First-principles data

Li2LaBiSe4 in P2/m
functional: PET-OMat-S (machine-learned potential)
volume: 25.3 Å³/atom

hexagonal PdRu in P-6m2, 3 + 3 superlattice
functional: PET-OMAD-S (machine-learned potential)
volume: 13.9 Å³/atom

Sr3CaCu2Sb2 in P-4m2
functional: MACE-MPA-0 (machine-learned potential)
volume: 29.3 Å³/atom

SmAgPb in P63mc
functional: PBEsol
volume: 25.5 Å³/atom

orthorhombic AlGaTe3 in Pmm2, 2 + 2 superlattice
functional: HSE06
volume: 35.9 Å³/atom

tetragonal Pt2AgIn in P4/mmm
functional: MACE-MPA-0 (machine-learned potential)
volume: 17.2 Å³/atom

tetragonal Mg2RuCu in P4/mmm
functional: HSE12s
volume: 14.9 Å³/atom

tetragonal MgZnC in P4/nmm, 3 + 3 superlattice
functional: TM
volume: 12.1 Å³/atom

hexagonal CsZnAs in P63/mmc
functional: PET-OMAD-S (machine-learned potential)
volume: 29.8 Å³/atom

tetragonal CdHgSe2 in P-4m2, 2 + 2 superlattice
functional: r²SCAN
volume: 29.3 Å³/atom

Fe3Al in Pm-3n
functional: PBEsol
volume: 11.6 Å³/atom

monoclinic HfZrO4 in Pm, 1 + 1 superlattice
functional: PET-OMat-S+D3(BJ) (machine-learned potential)
volume: 11.3 Å³/atom

trigonal Pd2Ga3 in P-3m1
functional: PET-OMat-S (machine-learned potential)
volume: 17.0 Å³/atom

rock-salt ZrN in Fm-3m
functional: HSE03
volume: 11.9 Å³/atom
expt.: volume 11.99 Å³/atom (diffraction)

orthorhombic CsKNbVN4 in Pmm2, 2 + 2 superlattice
functional: SevenNet-0 (machine-learned potential)
volume: 20.1 Å³/atom

orthorhombic Sr2LiCuP2 in Pmm2, 1 + 1 superlattice
functional: HSE06
volume: 21.6 Å³/atom